Computed values

When Ni2Ba3O6(101) (space group I4/mmm) (t_film = 3.8 Å) is calculated with PBEsol+SOC, the DOS within ~0.2 eV of EF is 0.504 states/eV per atom, the largest on-site spin moment is 0.769 μ_B and the highest atom-resolved orbital moment mL in absolute value is 0.111 μ_B.
We ran DFT (LDA) on YCa3 (space group P4/nmm) and found that its DOS within ~0.2 eV of EF is 1.429 states/eV per atom.
When Zr2Hf2S3Se5 (space group Pm) is calculated with r2SCAN+D3(BJ), the calculated largest spacing between adjacent energy levels near the Fermi level is 0.735 eV and the calculated HOMO-LUMO energy gap ΔEHL is 0.735 eV.
As measured, NiYb2BaO5 (Immm) has a volume of 13.11 Å³/atom (diffraction). When NiYb2BaO5 (space group Immm) is calculated with DFT-r2SCAN (remark: doubtful: the pseudopotential, basis or grid may have caused an error), the volume is 13.1 A^3/atom.
When CdMg2ZnTe4 (space group Pmm2) is calculated with DFT-PBEsol, the hole eff. mass (directional harmonic avg.) is 0.314 m₀ and the enthalpy of mixing ΔH_mix from the Pmm2 end members CdZn3Te4 and CdMg3Te4 is 8.360 meV/atom.
When P on the O site (PO) (site 3 of 3) in HfY2MgO6 (space group P2_1/c) (1-in-24 replacement) is calculated with r2SCAN0 (remark: doubtful), the calculated largest spacing between adjacent energy levels near the Fermi level is 2.849 eV.
When CrLiSe2(11-20) (space group R-3m) (t_film = 11.0 Å) is calculated with DFT-HSE06, the magnetic moment per atom is 0.75 Bohr magnetons per atom.
When Pd2Co3Fe5(110) (space group P4/mmm) (t_film = 7.7 Å) is calculated with DFT-PBEsol, the work function φ is 4.85 eV.
When C on the N site (CN) in Zr3GeN (space group Cmcm) (1-in-6 replacement) is calculated with r2SCAN+D3(BJ)-ATM, the DOS within ~0.4 eV of EF is 0.446 states/eV per atom.
When Ni7Pt2FeMn (space group Cm) is calculated with DFT-r2SCAN, the ρ_calc is 11.52 g/cm3, the average nearest-neighbor distance is 2.488 angstrom, the cell parameter a is 8.159 angstrom, the cell length b is 3.615 angstrom, the unit-cell parameter c is 9.244 angstrom and the angle between the a and c axes of the conventional cell is 105.4 degrees.
When disodium cyanamide(100) (space group C2/m) (t_film = 9.5 Å) is calculated with DFT-r2SCAN, the electron affinity is 1.37 eV.
We ran DFT-HSE06 on a neutral vacant In site (VIn) in InAg2Y5 (space group I4/mcm) (32-atom supercell) and found that its DOS within ~0.4 eV of EF is 0.893 states/eV per atom.
When La on the Mo site (LaMo) (site 2 of 2) in β′-molybdenum trioxide (1-in-8 replacement) is calculated with DFT-r2SCAN, the calculated HOMO-LUMO energy gap ΔEHL is 0.810 eV.
We ran DFT-PBEsol on the (110) surface of Mn4FeNi5 (space group C2/m) (7.7 Å film) and found that its calculated band gap is 0.00 eV.
When HfSr2S4 (space group Pbam) is calculated with HSE12s+SOC, the effective mass of electrons is 0.56 m₀.
We ran SCAN+rVV10 on a (111) film of Mg3Ga (about 12 Å thick, with Y for the outermost Ga) and found that its work function φ is 2.96 eV.
We ran DFT (LDA) on a neutral H interstitial defect (H_i) in AlFe8 (space group I4/mmm) (Al-rich case, periodic cell with 27 atoms) (remark: doubtful: it includes the strain energy of another functional's geometry) and found that its formation enthalpy is -0.67 eV.
We ran r2SCAN-L on neutral antisite Pt on the Sb sublattice (PtSb) in Pt5SrSb (space group P-1) (42-atom simulation cell, with respect to the elemental phases) (remark: doubtful: it includes the strain energy of another functional's geometry) and found that its formation enthalpy is 1.87 eV.
When Mg substituting for Au (site 3 of 3) in Ba2AgAu4Sb3 (space group C222) (1 in 12) is calculated with DFT-r2SCAN, the DOS within ~0.4 eV of EF is 0.301 states/eV per atom.
When GaBiO3(001) (space group P2_1/c) (t_film = 7.5 Å) is calculated with HISS+SOC (remark: doubtful: it includes the strain energy of another functional's geometry), the surface energy γ is 0.38 J/m².
We ran OFR2 on Ta4CrMo5C4N6 (space group Cm) (middle pair) and found that its DOS within ~0.4 eV of EF is 0.204 states/eV per atom, its spin polarisation of the electronic states near the Fermi level is 16.64 %, its net spin magnetic moment per cell is 1.495 μ_B and its largest on-site spin moment is 1.935 μ_B.
We ran DFT-r2SCAN on the (100) surface of CaIr2GaSi (space group P4/nmm) (4.1 Å film) (remark: doubtful) and found that its DOS within ~0.2 eV of EF is 0.481 states/eV per atom.
We ran DFT-PBEsol on ScLuCF2 (space group C2/m) (remark: doubtful) and found that its orientationally averaged electronic relative permittivity εr,∞ is 7.506 and its polarization-averaged long-wavelength refractive index is 2.740.
When dicopper tin trisulfide(010) (space group Imm2) (t_film = 11.4 Å) is calculated with DFT (LDA), the work function φ is 5.05 eV.
We ran DFT-r2SCAN on Ge on the Bi site (GeBi) in Ga2AsBi (space group I-42d) (10% Ge doping) (remark: doubtful: the k-mesh, or the interpolation on it, may be too coarse) and found that its volume change per atom is -1.972 %.
We ran DFT-r2SCAN on neutral antisite In on the Ga sublattice (InGa) (site 1 of 3) in Al3Ga3InAs7 (space group R3m) (42-atom supercell) and found that its mean outward displacement of first-shell atoms from the defect site is 0.136 angstrom and its maximum change in position of a host atom is 0.148 angstrom.
We ran DFT-r2SCAN on Ir on the Pb site (IrPb) in pyrite-type lead dioxide (space group Pa-3) (1-in-8 replacement) (remark: doubtful: the moment doesn't fit the electron count, so bands are partly filled on this k-mesh) and found that its net spin magnetic moment per cell is 1.469 μ_B and its largest on-site spin moment is 0.773 μ_B.
When Co on the Mo site (CoMo) in scheelite-type calcium molybdate (1-in-4 replacement) is calculated with DFT-HSE06, the calculated HOMO-LUMO energy gap ΔEHL is 2.068 eV, the net spin magnetic moment per cell is 3 μ_B and the largest on-site spin moment is 1.891 μ_B.
We ran PBEsol+DMFT on Pb substituting for Cu in K2CuNiF6 (space group I4/mmm) (1 in 4) and found that its maximum long-time d-shell magnetic moment in the paramagnetic phase is 1.920 μ_B and its highest instantaneous on-site magnetic moment of the d electrons is 1.940 μ_B.
We ran N12-SX on a nanosheet of PtTeCl2 (space group P-1) (4L) and found that its calculated lowest direct band-gap energy E_dir is 1.946 eV.
We ran AM05 on Al on the Cr site (AlCr) in AlB2-type chromium diboride (space group P6/mmm) (25% Al doping) and found that its DOS within ~0.4 eV of EF is 0.528 states/eV per atom, its spin polarisation of the electronic states near the Fermi level is 27.79 %, its net spin magnetic moment per cell is 3.332 μ_B and its largest on-site spin moment is 1.156 μ_B.
We ran DFT-HSE06 on the (11-20) surface of NiCu3 (space group P-6m2) (5.0 Å film) (remark: doubtful: it includes the strain energy of another functional's geometry) and found that its surface energy γ is 1.46 J/m².